First-principles data

Q: What does GW (G0W0@r2SCAN) give for Hg substituting for Zn in K2ZnGe2O6 (C2221) (1 in 4)?
A: The theoretical largest spacing between adjacent energy levels near the Fermi level is 4.899 eV and the theoretical gap between the highest occupied and lowest unoccupied levels is 4.899 eV.

Task: estimate the PBEsol result for Au substituting for Ta in M-type LuTaO4 (C2/c) (1 in 4) (remark: doubtful).
Answer: theoretical largest spacing between adjacent energy levels near the Fermi level 1.749 eV

Q: What does r2SCAN+rVV10 give for Sn₃HfS₄Se₄ (P1)?
A: The theoretical largest spacing between adjacent energy levels near the Fermi level is 0.711 eV and the theoretical gap between the highest occupied and lowest unoccupied levels is 0.711 eV.

Q: What does r2SCAN give for a neutral Li interstitial in AcScTeO6 (P312) (27-atom cell)?
A: The theoretical largest spacing between adjacent energy levels near the Fermi level is 3.321 eV and the theoretical gap between the highest occupied and lowest unoccupied levels is 0.000 eV.

Q: What does optB88-vdW give for tungsten replacing titanium in TiSn₂O₄ (P4₂/mbc) (1 out of 4) (remark: doubtful)?
A: The theoretical largest spacing between adjacent energy levels near the Fermi level is 1.073 eV.
In experiments on undoped TiSn2O4 (P42/mbc), the band gap is 1.5 eV (powder, surface photovoltage spectroscopy).

Task: estimate the DD-PBE0 result for Al₂MgGeN₄ (Pm).
Answer: theoretical largest spacing between adjacent energy levels near the Fermi level 4.161 eV and theoretical gap between the highest occupied and lowest unoccupied levels 4.161 eV

Q: What does TPSSh give for BSiPN₄ (R3)?
A: The theoretical largest spacing between adjacent energy levels near the Fermi level is 5.300 eV and the theoretical gap between the highest occupied and lowest unoccupied levels is 5.300 eV.

Q: What does optB88-vdW give for IrN2 (P21/c)?
A: The theoretical largest spacing between adjacent energy levels near the Fermi level is 0.388 eV and the theoretical gap between the highest occupied and lowest unoccupied levels is 0.388 eV.

Task: estimate the HSE06 result for sphalerite (zinc sulfide).
Answer: theoretical largest spacing between adjacent energy levels near the Fermi level 3.450 eV and theoretical gap between the highest occupied and lowest unoccupied levels 3.450 eV
As measured, ZnS (F-43m) has a band gap of 3.7 eV (295 K, optical transmission).

Task: estimate the HSE06 result for Ag₂CaBa₂S₄ (C2/m).
Answer: theoretical largest spacing between adjacent energy levels near the Fermi level 2.510 eV and theoretical gap between the highest occupied and lowest unoccupied levels 2.510 eV

Task: estimate the LDA result for sodium replacing zinc in zinc metasilicate ilmenite (1 out of 8) (remark: doubtful: the moment doesn't fit the electron count, so bands are partly filled on this k-mesh).
Answer: theoretical largest spacing between adjacent energy levels near the Fermi level 4.202 eV and theoretical gap between the highest occupied and lowest unoccupied levels 0.000 eV

Task: estimate the HSE06 result for a neutral Al-on-Sc antisite in Sc2GaAlN4 (C2/m) (32-atom cell).
Answer: theoretical largest spacing between adjacent energy levels near the Fermi level 2.575 eV and theoretical gap between the highest occupied and lowest unoccupied levels 2.575 eV

Q: What does HSE06 give for Pb substituting for Li (next to 6 Cl) in Li4Cl3Br (Pm-3m) (1 in 32)?
A: The theoretical largest spacing between adjacent energy levels near the Fermi level is 4.887 eV, the total spin magnetic moment of the cell is 1 μ_B and the maximum site-projected spin moment is 0.321 μ_B.

Q: What does r2SCAN give for antimony replacing selenium (site 2 of 2) in Cu₂LuLaO₂Se₂ (P4mm) (1 out of 8)?
A: The theoretical largest spacing between adjacent energy levels near the Fermi level is 1.081 eV and the theoretical gap between the highest occupied and lowest unoccupied levels is 0.000 eV.

Task: estimate the rMS-RPBEl result for GeSi₆ (I4₁/amd).
Answer: theoretical largest spacing between adjacent energy levels near the Fermi level 0.775 eV and theoretical gap between the highest occupied and lowest unoccupied levels 0.775 eV

Q: What does HSE06 give for AlScY₂N₄ (C2/m)?
A: The theoretical largest spacing between adjacent energy levels near the Fermi level is 1.302 eV and the theoretical gap between the highest occupied and lowest unoccupied levels is 1.302 eV.

Task: estimate the HSE06 result for a neutral interstitial hydrogen atom in Zn₈SeTe₇ (P3m1) (supercell size: 48 atoms).
Answer: theoretical largest spacing between adjacent energy levels near the Fermi level 2.138 eV and theoretical gap between the highest occupied and lowest unoccupied levels 0.000 eV

Task: estimate the HSE06 result for germanium replacing antimony in Au₂Cs₄AsSb (Amm2) (1 out of 4).
Answer: theoretical largest spacing between adjacent energy levels near the Fermi level 0.828 eV, theoretical gap between the highest occupied and lowest unoccupied levels 0.828 eV, total spin magnetic moment of the cell 1 μ_B and maximum site-projected spin moment 0.229 μ_B

Q: What does evGW0@PBEsol give for PbGe₂Br₆ (R3̄m)?
A: The theoretical largest spacing between adjacent energy levels near the Fermi level is 3.180 eV and the theoretical gap between the highest occupied and lowest unoccupied levels is 3.180 eV.

Task: estimate the HSE06 result for Na₆P₂SbSe₇ (Cm) (mid pair).
Answer: theoretical largest spacing between adjacent energy levels near the Fermi level 0.772 eV, theoretical gap between the highest occupied and lowest unoccupied levels 0.772 eV, total spin magnetic moment of the cell 2 μ_B and maximum site-projected spin moment 0.303 μ_B

Task: estimate the r2SCAN+rVV10 result for lead replacing antimony in a sheet of CoSb₂O₃Br₂ (12.5% Pb doping) (remark: not the ground state).
Answer: theoretical largest spacing between adjacent energy levels near the Fermi level 1.410 eV and theoretical gap between the highest occupied and lowest unoccupied levels 0.000 eV

Q: What does r2SCANh give for β-MoSi2 (P6222)?
A: The theoretical largest spacing between adjacent energy levels near the Fermi level is 0.605 eV and the theoretical gap between the highest occupied and lowest unoccupied levels is 0.605 eV.

Q: What does PBE0 give for indium replacing boron in B₂CS (I4̄2d) (1 out of 32)?
A: The theoretical largest spacing between adjacent energy levels near the Fermi level is 2.713 eV and the theoretical gap between the highest occupied and lowest unoccupied levels is 2.713 eV.

Q: What does HSE06+D3(BJ) give for phosphorus replacing sulfur (site 2 of 2) in GaIn₇Se₆S₂ (Pm) (1 out of 4)?
A: The theoretical largest spacing between adjacent energy levels near the Fermi level is 0.942 eV and the theoretical gap between the highest occupied and lowest unoccupied levels is 0.000 eV.